DFT results

Crystal  Space group  Method  Result  lab value
rhombohedral ordered MgSe0.75S0.25  R3m  r2SCAN+rVV10  largest eigenvalue of κ_lat (r2SCAN, phonon BTE, T = 300 K) 18.15 W/(m·K)  -
TaFeP  Pnma  the Boltzmann equation for a metal (on r2SCAN's electron-phonon coupling, with PBEsol's spin-orbit correction)  electron MFP at 300 K (r²SCAN, incl. SOC correction if any) 7.9 nm; resistivity due to electron-phonon scattering at 300 K 52.41 uOhm cm; electrical resistivity of a square nanowire 8 nm wide at 300 K (r2SCAN, with any SOC correction) 79.8 uOhm cm; electron transport relaxation time τtr at 300 K (Drude model, r2SCAN, incl. any SOC correction) 29.6 fs; resistivity anisotropy ρ_max/ρ_min (r2SCAN, with any spin-orbit correction) 1.54; phonon-limited resistivity at 300 K along the most conductive direction (r2SCAN, with any spin-orbit correction) 41.95 uOhm cm  -
orthorhombic Nb3B4 (niobium boride)  Immm  DFT-r2SCAN  ρ 7.30 g/cm3; signed distance to the hull of all other phases (positive above) -6 meV/atom; atomization energy per atom 7.13 eV per atom; density of states at the Fermi level 0.28 per eV per atom  density = 7.33 g/cm³ (D7b, orthorhombic)
rock-salt zirconium mononitride  -  isotropic Eliashberg theory in r2SCAN  isotropic Eliashberg Tc (r2SCAN) 13.6 K  superconducting temperature = 10 K